Formula & Space group & Case & experiment & Method & Remark & Result \\
\hline
TiMoS2SeTe & Pm & - & - & HSEsol & - & calculated VBM–CBM gap 0.00 eV \\
BaHgSnS4 & #40 & - & band gap 2.77 eV (powder) & DFT-HSE06 & - & calculated largest spacing between adjacent energy levels near the Fermi level 2.907 eV; calculated HOMO-LUMO gap 2.907 eV \\
Hf8Ru2CoRh & #139 & - & - & MVS & - & density of electronic states g(E) within roughly 0.4 eV on either side of the Fermi level 0.789 states/eV per atom; spin polarisation near the Fermi level -4.24 %; largest atomic spin magnetic moment 1.384 μB \\
SnCd2HgSe4 & #82 & - & - & WC & - & harmonic mean of the directional hole effective masses 0.718 m_e \\
Zr4CN3 (110) surface & #123 & 6.9 Å slab & - & DFT-HSE06 & doubtful & density of electronic states g(E) within roughly 0.2 eV on either side of the Fermi level 0.183 states/eV per atom \\
Pd3Sb2 & Ibam & - & - & HSEsol & - & density of electronic states g(E) within roughly 0.2 eV on either side of the Fermi level 0.334 states/eV per atom \\
Hf5Co2Pt & Fmmm & Ir substituting for Co, 1 in 8 & - & SOGGA & doubtful: it includes the strain energy of another functional's geometry & energy of substitution -0.84 eV \\
Ti2V3Fe & #166 & neutral iron-on-vanadium antisite, 24 atoms/cell & - & DFT-r2SCAN & - & density of electronic states g(E) within roughly 0.4 eV on either side of the Fermi level 0.784 states/eV per atom \\
tetragonal perovskite SrNbO3 & #140 & neutral missing oxygen atom (4-fold site), 40-atom cell, chemical potentials of the pure elements & - & DFT-r2SCAN & - & E_f 6.42 eV \\
L12-ordered Au3Cu & - & beryllium on the gold site, sublattice concentration 1/24 & - & r²SCAN+SOC & - & energy of substitution 0.27 eV \\
YbPtGe & Pnma & - & - & HISS & - & density of electronic states g(E) within roughly 0.4 eV on either side of the Fermi level 0.397 states/eV per atom \\
Ti2As & #157 & tantalum on the titanium site (11-fold site), sublattice concentration 1/18 & - & OFR2 & - & density of electronic states g(E) within roughly 0.4 eV on either side of the Fermi level 0.875 states/eV per atom \\
Mn5Si (10-10) surface & #189 & 7.3 Å slab & - & DFT-PBEsol & doubtful & net magnetic moment μ 0.01 μ_B/atom \\
CsSnSe3 (100) surface & #2 & 11.8 Å slab & - & DFT-r2SCAN & - & E_vac − E_CBM 3.68 eV \\
zinc-blende BePo & - & - & - & DFT-r2SCAN & - & bulk modulus B 51 GPa \\
Ca2Au2PSb & #156 & neutral missing phosphorus atom, 24-atom cell, chemical potentials of the pure elements & - & DFT-r2SCAN & - & E_f 2.11 eV \\
Y4ScAg5 (110) surface & #123 & 9.9 Å slab & - & DFT-r2SCAN & - & specific surface energy 1.10 J m⁻² \\
MgCd6Te7 & #160 & vanadium on the cadmium site (site 1 of 6), sublattice concentration 1/18 & - & DFT-r2SCAN & - & lattice parameter a 4.622 angstrom; lattice constant c 79.24 angstrom; mean dopant-site bond length (CN = 4) 2.762 angstrom; per-atom volume change ΔV/V_0 -0.509 % \\
Y4Ru2Ag & #166 & - & - & DFT-r2SCAN & - & average volume per atom 23.1 Å^3/atom \\
VSiO3 & C2/c & (001) surface, 5.0 Å film & - & HSE03 & not the ground state & calculated VBM–CBM gap 1.60 eV \\
AlB2-type ScB2 & #191 & - & - & WC & - & density of electronic states g(E) within roughly 0.4 eV on either side of the Fermi level 0.293 states/eV per atom \\
zinc-blende InAs & - & chlorine on the arsenic site, sublattice concentration 1/16 & undoped InAs (F-43m): band gap 0.35 eV (bulk) & HSEsol & - & calculated largest spacing between adjacent energy levels near the Fermi level 0.202 eV; calculated HOMO-LUMO gap 0.000 eV \\
ZrCuAl (11-20) surface & #187 & 4.2 Å slab & - & DFT-r2SCAN & - & density of electronic states g(E) within roughly 0.4 eV on either side of the Fermi level 1.059 states/eV per atom \\
RbMgSb (100) surface & #129 & 21.8 Å slab & - & PET-OMAD-S (machine-learned potential) & - & specific surface energy 0.43 J m⁻² \\